Calculated properties

compound  symmetry  case  theory  volume [Å³/atom]  experiment
GaFeO4  I4_1md  (001) in-plane biaxial strain of +1.6%  CHGNet 0.3.0 (machine-learned potential)  10.6  -
PbLiBr3  Pm-3m  -  PET-MAD-S 1.6 (machine-learned potential)  41.0  -
Y4SiSe3  I4/mmm  -  GGA-PBEsol  23.3  -
Rh3IrZr4As4  P-43m  -  r²SCAN  18.8  -
Mg3LaY2Ag3  Amm2  -  GGA-PBEsol  23.5  -
NbS2  Pa-3  -  r²SCAN+D3(BJ)  18.6  -
L12 PtNi3  -  -  GGA-PBEsol  11.7  -
AuZnNi8Lu2  P-4m2  -  GGA-PBEsol  13.0  -
GaCuPt2  P4/mmm  -  mBEEF  13.5  -
Ba2Pt4GeSb3  P-4m2  +1.6% biaxial strain in the (110) plane  r²SCAN  23.8  -
Zn6HgCdTe8  Cm  under uniaxial strain of -1.5% in the [010] direction  GGA-PBEsol  29.3  -
MgZnSn2As4  Aem2  -  GGA-PBEsol  26.4  -
PrPtPdMg  P63mc  -  PET-OMat-S (machine-learned potential)  21.3  -
Ge4SeSTe2  I-4  -  r²SCAN  26.7  -
HgRb2Cs2Sb2  R-3m  (0001) in-plane biaxial strain of -1%  GGA-PBEsol  49.9  -
RuTiAs2O8  Amm2  -  r²SCAN  12.7  -
Cu2TlRbH4  F-43m  -  HSE  14.5  -
TiZnH6  Fm-3m  -  GGA-PBEsol  11.2  -
SnIBr2  C2/m  -  MACE-MPA-0+D3(BJ) (machine-learned potential)  42.8  -
Na2AgTlF6  R3  -3% biaxial strain in the (11-20) plane  HSE  15.0  -
ZnSnPb2S4  Pm  external pressure of 8 GPa  PET-OMAD-S (machine-learned potential)  21.9  -
L12 Pd3Ti  Pm-3m  (111) in-plane biaxial strain of -1%  MEAM (force field)  14.8  unstrained Pd3Ti (Pm-3m): volume = 13.94 Å³/atom (diffraction)
Pd6PTe2  I4mm  -  r²SCAN  18.3  -
RhIrSi2  P2_1/m  (010) in-plane biaxial strain of +0.5%  GGA-PBEsol  13.8  -